Simulation summary

Compound; Symmetry; Functional; Result; lab value
Sr2SnS3F2; Pnma; HSE; "lattice constant a 5.969 Å; lattice constant b 18.964 Å; lattice constant c 5.992 Å"; a = 5.936, b = 18.842, c = 5.949 Å (diffraction, on the paper's own axes)
rock-salt AgBr; Fm-3m; vdW-DF3-opt2; lattice constant a 5.743 Å; a = 5.767 Å (rock salt)
vacancy-ordered double perovskite Cs2SnBr6; Fm-3m; PBE+D3; lattice constant a 10.901 Å; a = 10.77 Å (powder, diffraction)
AgI; F-43m; HSE; lattice constant a 6.625 Å; a = 6.47 Å (cF8)
orthorhombic SrPbO3; Pnma; r²SCAN; "lattice constant a 6.019 Å; lattice constant b 8.361 Å; lattice constant c 5.879 Å"; a = 5.952 Å (14 K, powder XRD, on the paper's own axes)
NaAsSe2; Pbca, no. 61; GGA-PBEsol; "lattice constant a 5.742 Å; lattice constant b 24.208 Å; lattice constant c 11.761 Å"; a = 5.83, b = 24.27, c = 11.82 Å (diffraction, on the paper's own axes)
C11b Hf2Cu; -; GGA-PBEsol; "lattice constant a 3.137 Å; lattice constant c 11.003 Å"; a = 3.17, c = 11.133 Å (MoSi2 type)
YSAG (Y3Sc2Al3O12); -; RPBE; lattice constant a 12.529 Å; a = 12.324 Å
MoPt2-type VPt2; -; revTPSS; "lattice constant a 2.710 Å; lattice constant b 3.790 Å; lattice constant c 8.292 Å"; a = 2.73, b = 3.8, c = 8.323 Å (diffraction, on the paper's own axes)
ZrSeS; P3m1; r²SCAN+D4; "lattice constant a 3.738 Å; lattice constant c 6.108 Å"; -
TiNiSb; F-43m; r²SCAN+rVV10; lattice constant a 5.892 Å; a = 5.872 Å (diffraction)
chalcopyrite AgGaSe2; I-42d, no. 122; BLYP; "lattice constant a 6.180 Å; lattice constant c 11.522 Å"; a = 5.989 Å (powder X-ray diffraction)